formula & space group & case & functional & remark & result & lab value \\
\hline
trigonal AgCu(BF4)2 & P-3m1, trigonal & hole carriers & HSE06 + SOC & The holes are so heavy that they may hop rather than move in bands, which the calculation assumes & thermoelectric power at 300 K and a carrier density of 1e+18 cm⁻³ 859 uV/K; thermoelectric power at 300 K and a carrier density of 1e+19 cm⁻³ 660 uV/K; thermoelectric power at 300 K and a carrier density of 1e+20 cm⁻³ 462 uV/K; thermoelectric power at 300 K and a carrier density of 1e+21 cm⁻³ 260 uV/K & - \\
tetragonal lithium ytterbium fluoride LiYbF4 & I41/a, tetragonal & at 300 K & r2SCAN meta-GGA & - & lattice thermal conductivity (κ_l) along [100] 5.0 W/m-K; lattice thermal conductivity κ_l in the b direction 5.0 W/m-K; c-axis phonon thermal conductivity k_ph 6.0 W/m-K & - \\
trigonal ordered Mg0.5Cd0.5Se0.5S0.5 & P3m1, trigonal & - & r²SCAN and r²SCAN+rVV10 & signs depend on the cell's orientation & electronic contribution to the electro-optic coefficient r22 0.97 pm/V; electronic contribution to the electro-optic coefficient r33 1.62 pm/V; electronic contribution to the electro-optic coefficient r13 -0.20 pm/V; electronic contribution to the electro-optic coefficient r51 -0.21 pm/V & - \\
monoclinic NbSeBr3 & P2/c, monoclinic & negative charge carriers (e⁻) & r²SCAN + SOC & The undoped crystal's own electrons and holes change the coefficient by 10 μV/K or more up to 10¹⁹ per cm³ at 900 K, and the second set's often at heavier doping and lower temperature too. Those values hang on the gap, and on giving electrons and holes the same relaxation time. r2SCAN usually makes a gap too narrow. HSE06 gives these bands a gap of 1.68 eV & thermoelectric power at 600 K and a carrier density of 1e+18 cm⁻³ -687 uV/K; thermoelectric power at 600 K and a carrier density of 1e+19 cm⁻³ -490 uV/K; thermoelectric power at 600 K and a carrier density of 1e+20 cm⁻³ -294 uV/K; thermoelectric power at 600 K and a carrier density of 1e+21 cm⁻³ -108 uV/K & - \\
orthorhombic Li4Ca(BO3)2 & Pnnm, orthorhombic & - & HSE06 hybrid DFT & - & electronic contribution to the dielectric constant 2.54; index of refraction (n) 1.59; birefringence δ 0.091; sub-bandgap reflectance 0.052; electronic contribution to the polarizability 10.4 Å³ per formula unit & - \\
monoclinic barium strontium calcium telluride Ba3Sr2CaTe6 & C2/m, monoclinic & - & r²SCAN+rVV10 & without LO-TO splitting & highest Γ-point phonon frequency 163 cm⁻¹ & - \\
grossite CaAl4O7 & - & - & r2SCAN meta-GGA & - & static k value 9 & static permittivity = 8.45 (powder, microwave dielectric measurement) \\
Ca3SeS2 & P-3m1 & at 600 K & r2SCAN meta-GGA & - & 50% thermal conductivity accumulation frequency at 100 nm grain size 106 cm⁻¹; 90% thermal conductivity accumulation frequency at 100 nm grain size 193 cm⁻¹ & - \\